Simulation summary

NaTl-type LiIn by revPBE -> longitudinal speed of sound 2.91 km/s, transverse speed of sound 1.28 km/s, Debye temperature 127 K
cubic Sc$_2$O$_3$ by vdW-DF2 -> isotropic shear modulus 78.6 GPa, isotropic Young's modulus 203 GPa, isotropic Poisson's ratio 0.289, elastic constant C11 256 GPa, elastic constant C12 111 GPa, elastic constant C13 111 GPa [expt.: shear modulus 90.52 GPa (sonic resonance), Young's modulus 229 GPa (powder, sonic resonance), Poisson's ratio 0.288 (polycrystal, 99.8% dense, ultrasonic pulse-echo)]
Bi$_2$O$_2$Se (I4/mmm), based on the r2SCAN crystal structure by hybrid DFT (HSE06) (remark: on the structure from r²SCAN) -> electronic permittivity 10.4 [expt.: electronic permittivity 13.3 (single crystal, in the basal plane, infrared reflectivity fit)]
AlB2-type NbB2 (P6/mmm) by vdW-DF-cx -> volume 9 Å³ per atom
fluorite-type LuH$_2$ (Fm$\bar{3}$m) by rev-vdW-DF2 -> formation energy -0.7 eV per atom [expt.: formation enthalpy -49.5 kcal/mol (from dissociation pressures)]
La$_3$S$_4$ (I$\bar{4}$3d) by DFT (PBE) -> bulk modulus 75 GPa [expt.: bulk modulus 74 GPa]
Ni$_2$B (I4/mcm) by revPBE+D3 -> volume 8 Å³ per atom [expt.: volume 8.82 Å³/atom (diffraction)]
Sn$_4$As$_3$ (R$\bar{3}$m) by r2SCAN0 (remark: without LO-TO splitting) -> highest zone-center phonon frequency 184 cm⁻¹ [expt.: Sn4As3 (R3m): highest zone-centre phonon 178 cm⁻¹ (single crystal, polarized Raman)]
NiO (Fm$\bar{3}$m) by vdW-DF3-opt2 -> lattice constant a 4.156 Å [expt.: a = 4.18 Å]
wurtzite CdSe by PBE0 (remark: the highest of several in any direction) -> LO phonon at Γ 205 cm⁻¹ [expt.: zone-centre LO phonon 26.1 meV (bulk)]
PbTaSe$_2$ (P$\bar{6}$m2) by B3LYP -> formation energy -0.7 eV per atom
LuAu$_2$ (I4/mmm) by PBE+D3 -> volume 20 Å³ per atom
CdCl2-type CoCl$_2$ (R$\bar{3}$m) by rVV10 -> lattice constant a 3.560 Å, lattice constant c 16.969 Å [expt.: a = 3.544 Å (CdCl2 type)]
calcite-type FeCO$_3$ by vdW-DF2 -> volume 10 Å³ per atom [expt.: volume 9.76 Å³/atom (diffraction)]
Ce7Ni3 (P63mc) by revPBE -> lattice constant a 9.657 Å, lattice constant c 6.046 Å
EuF$_2$ (Fm$\bar{3}$m) by PBEsol+U, on the crystal relaxed again in that -> highest phonon at Γ with LO-TO splitting 349 cm⁻¹, LO phonon at Γ 349 cm⁻¹ [expt.: zone-centre LO phonon 347 cm⁻¹ (fluorite, 298 K)]
CeCoIn$_5$ (P4/mmm) by PBE+D3 -> elastic constant C33 136 GPa, elastic constant C44 41.8 GPa, elastic constant C66 50.1 GPa
V2AlC MAX phase (P63/mmc) by PBE0 -> bulk modulus 200 GPa [expt.: bulk modulus 201 GPa (powder, synchrotron X-ray diffraction in diamond-anvil cell)]
B2 RuAl (Pm-3m) by PBE0 -> net magnetic moment 0.1 μB per atom
trirutile CoSb$_2$O$_6$ by r2SCAN+rVV10 (remark: in its own antiferromagnetic order) -> net magnetic moment 0.0 μB per atom
Bi$_{12}$TiO$_{20}$ (I23) by revPBE+D3 -> volume 16 Å³ per atom [expt.: volume 16.09 Å³/atom (293 K, diffraction)]
rutile MgF$_2$, based on the r2SCAN crystal structure by HISS -> calculated least direct gap 10.80 eV [expt.: band gap 12.2 eV]
CeRu4Sb12 (Im-3) by r2SCAN+D3 -> spin moment of Ce 1.03 μB
bromargyrite (AgBr) by r2SCAN+rVV10 -> longitudinal speed of sound 3.13 km/s, transverse speed of sound 1.27 km/s, Debye temperature 146 K [expt.: longitudinal speed of sound 2.9 km/s, Debye temperature 144 K]
W by PBE0 -> isotropic shear modulus 187 GPa, isotropic Young's modulus 474 GPa, isotropic Poisson's ratio 0.266, elastic constant C11 597 GPa, elastic constant C12 208 GPa, elastic constant C13 208 GPa [expt.: shear modulus 150 GPa (soft), Young's modulus 410 GPa (wire), Poisson's ratio 0.27 (polycrystal, 298 K, typical value, isotropic), C11 523.27 GPa (bcc, single crystal, 300 K, adiabatic), C12 198 GPa (bcc, single crystal, 298 K)]
α-SnSe by BLYP (remark: it relaxed far from the starting structure) -> volume 36 Å³ per atom [expt.: SnSe (Fm-3m): volume 27.27 Å³/atom (diffraction)]
MnNb$_2$O$_6$ (Pbcn) by B3LYP -> spin moment of Mn 4.23 μB
rock-salt LaS (Fm$\bar{3}$m) by BLYP (remark: the same as its TO mode, since it is a metal in this method) -> LO phonon at Γ 232 cm⁻¹
Sb$_2$O$_5$ (C2/c) by revPBE -> lattice constant a 12.962 Å, lattice constant b 4.954 Å, lattice constant c 5.554 Å, cell angle β 103.49 degrees [expt.: a = 12.65, b = 4.78, c = 5.42 Å (powder, X-ray diffraction, on the paper's own axes)]
Ag (Fm-3m) by PBE+D3 -> volume 17 Å³ per atom [expt.: volume 16.87 Å³/atom (diffraction)]
L21 Ru$_2$MnGe by r2SCAN+D3 (remark: in its own antiferromagnetic order) -> net magnetic moment 0.0 μB per atom
α-MnMoO4 (C2/m) by revTPSS -> spin moment of Mn 3.98 μB